- fluorite europium difluoride, S-on-F substitution (S_F), on 1 of 16 sublattice sites: PBEsol unit cell dimension a 5.832 Å, average bond length at the dopant site (4 nearest neighbors) 2.617 Å, per-atom volume change ΔV/V0 4.324 %
- hexagonal sodium bismuthide (space group P6_3/mmc, no. 194): PBEsol unit cell dimension a 5.407 Å, unit-cell edge length c 9.622 Å, mass density 3.789 g/cm3, average nearest-neighbor distance 3.161 Å, smallest interatomic separation 3.122 Å; vs experiment: a = 5.448 Å (X-ray diffraction), density 3.7 g/cm³